When MnFe2PtB2 (space group I41md) is calculated with r²SCAN, the transport spin polarization for the optimal current direction is 28 %, the maximum altermagnetic splitting ΔE$_{max}$ is 0.62 eV, the average altermagnetic (AM) splitting of opposite-spin bands is 0.146 eV and the energy of the lowest non-altermagnetic order relative to the lowest altermagnetic order is 25.7 meV per magnetic atom.
When MnP2O7 (space group Pa-3) is calculated with r2SCAN+U, the bulk modulus K is 101 GPa.
When alpha-GeSe is calculated with r2SCAN+rVV10, the mean atomic volume is 23.7 A^3/atom. In the lab, it shows a volume of 22.91 Å³/atom (diffraction).
When RaBa4CaIn4NOF25 (space group Pm) is calculated with r²SCAN, the mean atomic volume is 14.2 A^3/atom.
When BaNi$_2$Cu$_2$Au$_2$ZnSn$_2$ (space group P-6m2) is calculated with r²SCAN, the crystal density is 9.84 g/cm³, the energy relative to the most stable decomposition products is 268 meV atom⁻¹, the cohesive energy is 3.51 eV atom⁻¹ and the N(E$_F$) is 0.45 per eV per atom.
When AgCu$_2$AsO$_4$ (space group P1) is calculated with r2SCAN+rVV10, the abs(P(E$_F$)) is 9 %.
We ran r²SCAN on BaFe$_2$O$_3$ (space group I4$_1$/amd) and found that its maximum local magnetic moment is 3.27 Bohr magnetons, its saturation magnetic polarisation J$_s$ is 0.00 T and its energy advantage of parallel spin alignment over the best alternative arrangement is -104 meV per magnetic atom.
We ran r2SCAN+rVV10 on Co$_5$SiP$_2$ (space group I-4m2) and found that its crystal density is 6.45 g/cm³, its energy relative to the most stable decomposition products is 240 meV atom⁻¹, its cohesive energy is 4.84 eV atom⁻¹ and its N(E$_F$) is 0.55 per eV per atom.